[GGA-PBE] Pb2(VO)3(SeO3)5 (space group Pnma, orthorhombic): volume = 16 Å³ per atom [measured: volume = 14.74 Å³/atom (293 K, diffraction)]
[vdW-DF2] iron chromite (space group Fd-3m, cubic): bulk modulus = 157 GPa [measured: bulk modulus = 203.3 GPa (chromite, spinel, single crystal, 298 K, adiabatic)]
[GGA-PBE] cubic calcium titanate: calculated least direct gap = 2.35 eV [measured: CaTiO3 (orthorhombic perovskite, Pnma): smallest direct gap = 3.5 eV (Gamma-Gamma, approximate)]
[GGA-PBE] tetragonal bismuth oxybromide (space group P4/nmm, tetragonal) (remark: it relaxed far from the starting structure): energy of formation = -1.1 eV per atom [measured: formation enthalpy = -1.03 eV/atom]
[BLYP] Cu3CdTi4O12 (space group Im-3, cubic): lattice constant a = 7.527 Å [measured: a = 7.39 Å (diffraction)]
[GGA-PBE] NaCrSi2O6 (space group C2/c): energy of formation = -2.4 eV per atom
[HSE06+D3] LaVO4 (space group P21/c): lattice constant a = 6.655 Å, lattice constant b = 7.212 Å, lattice constant c = 8.313 Å, cell angle β = 125.77 degrees [measured: b = 7.281, c = 6.722 Å (monoclinic (monazite type), powder, P21/n setting, XRD reference data, on the paper's own axes)]
[r2SCANh] aragonite CaCO3 (space group Pnma): electronic permittivity = 2.69 [measured: CaCO3 (calcite, R-3c): electronic permittivity = 2.683 (in the basal plane, extrapolated from visible refractive index, refractive index dispersion)]